When K4ZnO3 (Cc) is calculated with r²SCAN, the average volume per atom is 19 Å3/atom.
We ran r²SCAN on BaPd3Ga2 (P6/mmm) and found that its average volume per atom is 19 Å3/atom.
Experimentally, K3TmV2O8 (P-3m1) has a volume of 16.29 Å³/atom (293 K, diffraction). We ran r²SCAN on glaserite-type K₃TmV₂O₈ and found that its average volume per atom is 16 Å3/atom.
When ScZrNi₂Pb₂ (P2₁/m) is calculated with r²SCAN, the average volume per atom is 19 Å3/atom.
When Dy₆Ni₁₆Si₇ (R3m) is calculated with r²SCAN, the average volume per atom is 14 Å3/atom.
When GeVSe (P4/nmm) (spin-paired calculation) is calculated with r²SCAN, the average volume per atom is 16 Å3/atom.
In experiments on ZrTe3 (P21/m), the volume is 28.95 Å³/atom (293 K, diffraction). When ZrTe₃ (P2₁/m) is calculated with PBE, the average volume per atom is 31 Å3/atom.
We ran r2SCAN+rVV10 on CsCdSbSe₃ (P2₁/c) and found that its average volume per atom is 33 Å3/atom.
When AcPt₂Si₂ (P4/nmm) is calculated with r²SCAN, the average volume per atom is 19 Å3/atom.
When Ru₅Ir₃B₄ (P6̄m2) is calculated with r²SCAN, the average volume per atom is 11 Å3/atom.
We ran r2SCAN+rVV10 on Hf₅Pt₄Bi (Pmmn) and found that its average volume per atom is 20 Å3/atom.
We ran r²SCAN on NbSiSb (Pnma) and found that its average volume per atom is 18 Å3/atom.
Experimentally, WSi2 (I4/mmm) has a volume of 13.48 Å³/atom (diffraction). When tetragonal WSi₂ is calculated with r²SCAN, the average volume per atom is 13 Å3/atom.
When Sr₂MgNi₂ (P4/mbm) is calculated with r²SCAN, the average volume per atom is 25 Å3/atom.
When Hf₃Ta (Fm3̄m) is calculated with r²SCAN, the average volume per atom is 21 Å3/atom.
As measured, TiO(SO4) (Pnma) has a volume of 12.95 Å³/atom (298 K, diffraction). When TiO(SO₄) (C2/c) is calculated with r2SCAN+rVV10, the average volume per atom is 12 Å3/atom.
When La₂AsO₂ (Cmce) is calculated with r²SCAN, the average volume per atom is 22 Å3/atom.
We ran r²SCAN on Rh₂TlSi (Pmmn) and found that its average volume per atom is 17 Å3/atom.
Experiment gives PtTe2 (P-3m1) a volume of 24.43 Å³/atom (diffraction). We ran r2SCAN+D4 on PtTe₂ (Pbca) and found that its average volume per atom is 28 Å3/atom.
When LaCo₂GeSi (I4mm) is calculated with r²SCAN, the average volume per atom is 17 Å3/atom.
Experimentally, NbZn3 (Pm-3m) has a volume of 15.22 Å³/atom (diffraction). We ran PBE on L12 NbZn₃ and found that its average volume per atom is 15 Å3/atom.
We ran r2SCAN+rVV10 on AgAuTe₂ (P4/mmm) and found that its average volume per atom is 24 Å3/atom.
We ran r2SCAN+rVV10 on Cs₂ZnO₂ (I4/mmm) and found that its average volume per atom is 26 Å3/atom.
When YRu (Pm-3m) is calculated with PBE, the average volume per atom is 20 Å3/atom.